DFT results

Calculations on ordered Hg0.5Zn0.5Te in P-4m2 with r2SCAN+rVV10, at 300 K with vibrations yield a r2SCAN volume at 300 K including vibrational effects of 31.47 Å³ per atom. With r2SCAN, at 300 K with vibrations, we obtain for TaW3 in Immm a r2SCAN volume at 300 K including vibrational effects of 16.40 Å³ per atom. Calculations on tetragonal zirconium dioxide with r2SCAN, at 300 K with vibrations yield a r2SCAN volume at 300 K including vibrational effects of 11.45 Å³ per atom. Experimentally, it has a volume of 11.13 Å³/atom (diffraction). Calculations on Ti3GeN2 in P63/mmc with r2SCAN, at 300 K with vibrations yield a r2SCAN volume at 300 K including vibrational effects of 11.74 Å³ per atom. With r2SCAN, at 300 K with vibrations, we obtain for V3B2 in P4/mbm a r2SCAN volume at 300 K including vibrational effects of 9.86 Å³ per atom. Experiment gives V3B2 (P4/mbm) a volume of 10.02 Å³/atom (diffraction). With r2SCAN, at 300 K with vibrations, we obtain for Y3GaO6 in Cmc21 a r2SCAN volume at 300 K including vibrational effects of 13.41 Å³ per atom. Calculations on FeSi4P4 in P1 with r2SCAN, at 300 K with vibrations yield a r2SCAN volume at 300 K including vibrational effects of 16.04 Å³ per atom. Calculations on TiNiAs2 in Pnma with r2SCAN, at 300 K with vibrations yield a r2SCAN volume at 300 K including vibrational effects of 15.25 Å³ per atom. With r2SCAN, at 300 K with vibrations, we obtain for scheelite SrWO4 in I41/a a r2SCAN volume at 300 K including vibrational effects of 14.87 Å³ per atom.